Calculated properties

At the DFT-PBEsol level, K3Sb2Cl9 in P321 shows a volume of 32.0 Å³ per atom.
According to PET-OMat-S (machine-learned potential), Pd3Ru2Si10 in #139 has a volume of 15.8 Å³ per atom.
According to SevenNet-0 (machine-learned potential), SrAgSH in P4/nmm (remark: doubtful: it relaxed to a cell whose proportions differ from the given one's by over 8%) has a volume of 18.4 Å³ per atom.
At the DFT-PBE level, Bi2RuGaO6 in P4/mmm (at 8 GPa) shows a volume of 11.8 Å³ per atom.
According to DFT-PBEsol, Zr4GeSb7 in #6 (+1.6% biaxial strain in the (001) plane) has a volume of 23.3 Å³ per atom.
According to PET-OMat-S (machine-learned potential), Sn2AuNi in #164 has a volume of 20.2 Å³ per atom.
According to SevenNet-0 (machine-learned potential), VCuKN2 in #115 (-1% uniaxial strain along [110]) has a volume of 15.1 Å³ per atom.
At the DFT-PBE level, Ru3PdGe2Si2 in #6 shows a volume of 14.6 Å³ per atom.
At the DFT (LDA) level, NbTa2VC4 in #25 (-1.5% uniaxial strain along [100]) shows a volume of 10.2 Å³ per atom.
At the PET-OMat-S (machine-learned potential) level, CrWN2 in P-6m2 shows a volume of 9.6 Å³ per atom.
According to DFT-PBE, ZnCuSrGe2 in #119 (-0.75% biaxial strain in the (001) plane) has a volume of 19.6 Å³ per atom.
At the PET-MAD-S 1.6 (machine-learned potential) level, HfSnO4 in P-4m2 shows a volume of 11.3 Å³ per atom.
According to PBE+D3(BJ), ordered In0.5Ga0.5Te in #187 has a volume of 32.5 Å³ per atom.
At the revPBE level, Mg2AuAg in Fm-3m (-3% biaxial strain in the (111) plane) shows a volume of 17.9 Å³ per atom.
At the PET-OMat-S (machine-learned potential) level, CuScSTe in #25 shows a volume of 22.2 Å³ per atom.
According to SevenNet-0 (machine-learned potential), TiZr2GeO8 in #8 (-3.6% biaxial strain in the (010) plane) has a volume of 13.1 Å³ per atom.
According to rev-vdW-DF2, NbFeSe4 in #10 has a volume of 20.3 Å³ per atom.
According to DFT-PBEsol, ordered PtNiGe0.25Si1.75 in #6 (-2.4% biaxial strain in the (001) plane) has a volume of 13.2 Å³ per atom.
At the DFT-PBEsol level, PdAg2GeO4 in #119 shows a volume of 12.0 Å³ per atom.
According to revPBE, ordered Ga0.25In0.75N in #215 has a volume of 15.5 Å³ per atom.
According to DFT-PBEsol, TiO2 in P42/nmc has a volume of 9.7 Å³ per atom. Experimentally, TiO2 (P42/mnm) has a volume of 10.41 Å³/atom (diffraction).
According to DFT-PBEsol, MnFe2Ni in C2/m (remark: doubtful) has a volume of 10.4 Å³ per atom.
According to DFT-PBE, AlBN2 in #156 has a volume of 8.3 Å³ per atom.
According to PET-OMAD-S (machine-learned potential), hexagonal GaInO3 in #194 (+1% biaxial strain in the (0001) plane) has a volume of 11.7 Å³ per atom. As measured, unstrained GaInO3 (P63/mmc) has a volume of 11.42 Å³/atom (diffraction).
According to rigid-ion Morse (force field), Cu2BaO2 in #141 (-4.5% biaxial strain in the (100) plane) has a volume of 15.1 Å³ per atom. In the lab, unstrained Cu2BaO2 (I41/amd) shows a volume of 16.48 Å³/atom (diffraction).
At the PBE+SOC level, Pb3C2Ge in #156 shows a volume of 23.5 Å³ per atom.
At the DFT-PBEsol level, Hf3Ge2 in P4/mbm (+2.4% uniaxial strain along [110]) shows a volume of 18.5 Å³ per atom.
At the PET-OMAD-S (machine-learned potential) level, Ir2MgO4 in #227 (+2% biaxial strain in the (001) plane) shows a volume of 11.7 Å³ per atom.
According to GFN1-xTB (tight binding), SnSi2 in #139 (-2.25% biaxial strain in the (110) plane) has a volume of 16.3 Å³ per atom.
At the DFT (LDA) level, KAu5 in P6/mmm shows a volume of 20.1 Å³ per atom. In the lab, it shows a volume of 20.75 Å³/atom (diffraction).
According to PBE+D3(BJ), AsSbSe2Te in #160 has a volume of 25.7 Å³ per atom.
According to DFT (LDA), MgI2 in #166 has a volume of 32.3 Å³ per atom. As measured, MgI2 (P-3m1) has a volume of 34.18 Å³/atom (150 K, diffraction).